DFT results

rev-vdW-DF2 predicts that h-BN in P63/mmc (+0.75% shear strain between [11-20] and [1-100]) (remark: doubtful) has a hole mass (harmonic mean over directions) of 0.957 m_e. PBEsol gives Al₂AsSb in P4̄m2, No. 115 (-3% uniaxial strain along [100]) a lattice constant c of 6.003 Å, a density of 4.076 g/cm³, a mean distance to the nearest neighbour of 2.515 Å, a shortest distance from Al to its first shell of neighbours of 2.476 Å, a longest distance from Al to its first shell of neighbours of 2.625 Å and a mean transverse strain of 0.763 %. LDA predicts that Zn₅S₃Se₂ in Cm, No. 8 (+3% uniaxial strain along [001]) has a mean electron effective mass of 0.12 electron masses. PBEsol predicts that HfZrMo2O8 in C222 has a calculated band gap of 0.00 eV. optB88-vdW gives FeCo₃ in Pm3̄m, No. 221 (remark: doubtful) a mean Fermi velocity of 2.936 10⁵ m/s. PBEsol predicts that L12 AuCu3 in Pm-3m has a volume of 12.8 Å³ per atom. In the lab, it shows a volume of 13.08 Å³/atom (diffraction). BLYP gives Ba₃WO₆ in R3̄, No. 148 a calculated band gap of 3.12 eV. PET-OMat-S (machine-learned potential) predicts that layered perovskite Na₂La₂Ti₃O₁₀ (at 4 GPa) has a volume of 12.3 Å³ per atom. In experiments on Na2La2Ti3O10 (I4/mmm) at ambient pressure, the volume is 12.36 Å³/atom (diffraction). PET-OMat-S (machine-learned potential) gives SrPbHfTiO6 in Pm (at 6 GPa) a volume of 13.0 Å³ per atom. PET-MAD-S 1.6 (machine-learned potential) gives SbTe₂I in Pmma, No. 51 a lowest optical phonon at the zone centre (negative if imaginary) of 14.90 cm⁻¹. vdW-DF-C09 predicts that Ni₃Sn₃Sb in Cm, No. 8 has a density of states within about 0.2 eV of the Fermi level of 0.437 states/eV per atom. SevenNet-l3i5 (machine-learned potential) gives ScAlO₃ in I4/mcm, No. 140 a volume of 9.6 Å³ per atom. Experimentally, ScAlO3 (Pnma) has a volume of 9.30 Å³/atom (293 K, diffraction).